Simulation summary

ZnSiN2 (space group R3m), (11-20) surface, 9.3 Å film
functional: HSE06@PBE
calculated band gap E$_g$: 2.47 eV

B3 AlAs
functional: HSE06
calculated band gap E$_g$: 2.12 eV
expt.: band gap 2.16 eV (cubic, indirect)

AgCu$_2$Pd$_3$Sn$_2$ (space group No. 6)
functional: revPBE+SOC
calculated band gap E$_g$: 0.00 eV

Ga$_2$S$_3$ (space group No. 44), (100) surface, 9.1 Å thick film
functional: HSE06
calculated band gap E$_g$: 3.07 eV
expt.: bulk Ga2S3 (α, monoclinic, Cc): optical gap 3.44 eV

AgMgY (space group No. 189)
functional: r2SCAN+rVV10
calculated band gap E$_g$: 0.00 eV

ordered Sc$_{0.25}$In$_{0.5}$Ga$_{0.25}$N (space group No. 65)
functional: r2SCAN
calculated band gap E$_g$: 0.88 eV

CoPdSi$_2$ (space group No. 4), (100) surface, 13.8 Å thick film
functional: PBE
calculated band gap E$_g$: 0.00 eV

B2 ClCs
functional: PBE
calculated band gap E$_g$: 5.02 eV
expt.: band gap 8.3 eV (ClCs type, mostly low-temperature values)

ordered Na$_{0.5}$Li$_{0.5}$Ta$_{0.5}$Nb$_{0.5}$O$_3$ (space group No. 146)
functional: HSE06@PBE
calculated band gap E$_g$: 6.18 eV

N$_6$Nb$_2$TaV$_3$ (space group No. 157)
functional: LDA
calculated band gap E$_g$: 0.00 eV

M'-O$_4$TaY, (010) surface, 5.4 Å thick film
functional: HSE06@PBE
calculated band gap E$_g$: 6.63 eV
expt.: O4TaY (P2/c): optical gap 5.1 eV (at an unstated temperature, from absorption and luminescence, on a powder)

BaO$_6$RuSrZr (space group No. 47)
functional: WC
calculated band gap E$_g$: 0.00 eV